Within DFT-r2SCAN, Ta₂LiO₆ (Cmmm) is found to have a formation energy per atom of -2.70 eV per atom. TlAsSe₂ (P2₁) was studied in DFT-r2SCAN, where its formation energy per atom equals -0.29 eV per atom. anatase (TiO₂) was studied in DFT-r2SCAN, where its formation energy per atom equals -3.34 eV per atom. In experiments on it, the formation enthalpy is -939.7 kJ/mol (anatase, 298 K). Within DFT-r2SCAN, CsRbZnO2 (Ima2) is found to have a formation energy per atom of -1.41 eV per atom. A-type Pr2O3 (P-3m1) was studied in DFT-r2SCAN, where its formation energy per atom equals -3.55 eV per atom. When it is measured, the formation enthalpy is -1810 kJ/mol (powder, 298 K, solution calorimetry). CdBa₂F₆ (Immm) was studied in DFT-r2SCAN, where its formation energy per atom equals -3.57 eV per atom. Within DFT-PBE, ZrCu₂Si (Fm-3m) is found to have a formation energy per atom of -0.16 eV per atom. Within r2SCAN+rVV10, InTl₂KCl₄ (Fmm2) is found to have a formation energy per atom of -1.41 eV per atom. Within DFT-r2SCAN, RhGe (P6/mmm) (no spin) is found to have a formation energy per atom of -0.36 eV per atom. In the lab, RhGe (Pnma) shows a formation enthalpy of -110 kJ/mol (by direct synthesis calorimetry). V₂CrO₇ (C2) was studied in r2SCAN+U, where its formation energy per atom equals -2.17 eV per atom. Within r2SCAN+rVV10, Na₂B₃N₃S (P321) is found to have a formation energy per atom of -1.29 eV per atom. ZrH₂P₂O₆ (P-3m1) was studied in r2SCAN+rVV10, where its formation energy per atom equals -2.33 eV per atom. Within DFT-PBEsol, Zr2VAs2 (P4/nmm) is found to have a formation energy per atom of -1.01 eV per atom. Within DFT-PBE, Au₃Ca₂Ba (Cmcm) is found to have a formation energy per atom of -0.77 eV per atom. Rh₃Ru₃Cs₂P₅ (Imm2) was studied in r2SCAN+rVV10, where its formation energy per atom equals -0.76 eV per atom. Within DFT-PBE, IrRhB₂ (P-6m2) is found to have a formation energy per atom of -0.30 eV per atom. Within DFT-r2SCAN, theta-Ga₂Cu is found to have a formation energy per atom of -0.08 eV per atom. Within DFT-r2SCAN, AlErB₄ (Pbam) is found to have a formation energy per atom of -0.56 eV per atom. Ni₂LaSrN₂ (P-4m2) was studied in DFT-r2SCAN, where its formation energy per atom equals -0.82 eV per atom. BaAcTl2 (Fm-3m) was studied in r2SCAN+rVV10, where its formation energy per atom equals -0.49 eV per atom. GaMgY (P-62m) was studied in DFT-PBE, where its formation energy per atom equals -0.52 eV per atom. Within r2SCAN+rVV10, CdNaPO₄ (Fdd2) is found to have a formation energy per atom of -1.91 eV per atom. Within DFT-r2SCAN, USiAs (P2₁/m) is found to have a formation energy per atom of -0.59 eV per atom. Cu2Te5I2 (P-3m1) was studied in r2SCAN+rVV10, where its formation energy per atom equals 0.04 eV per atom. Ir₅Ce₂B₂ (R-3m) was studied in DFT-PBE, where its formation energy per atom equals -0.74 eV per atom. Within vdW-DF-cx, TlLaOF2 (P4/nmm) is found to have a formation energy per atom of -3.00 eV per atom. Zr2Pt2In (P4/mbm) was studied in DFT-r2SCAN, where its formation energy per atom equals -1.05 eV per atom. Li13Ta4O16F (I4/m) was studied in r2SCAN+rVV10, where its formation energy per atom equals -2.75 eV per atom. Within DFT-r2SCAN, PaLaO₄ (I4₁/amd) is found to have a formation energy per atom of -3.95 eV per atom. Hf₃N₄ (C2/m) was studied in DFT-r2SCAN, where its formation energy per atom equals -1.88 eV per atom. Co₂ZrSiC (Cmcm) was studied in DFT-r2SCAN, where its formation energy per atom equals -0.55 eV per atom. Within DFT-r2SCAN, YbGaGeH (P3m1) is found to have a formation energy per atom of -0.53 eV per atom.